Simulation summary

[PET-OMAD-S (machine-learned potential)] Ba3SiI2 (Fddd): atomic volume = 42.1 A^3/atom [experiment: volume 43.50 Å³/atom (diffraction)]
[DFT-HSE06] TaBiO4 (Cm): calculated band gap = 4.24 eV [experiment: TaBiO4 (P-1): band gap 2.77 eV (powder, UV-visible diffuse reflectance)]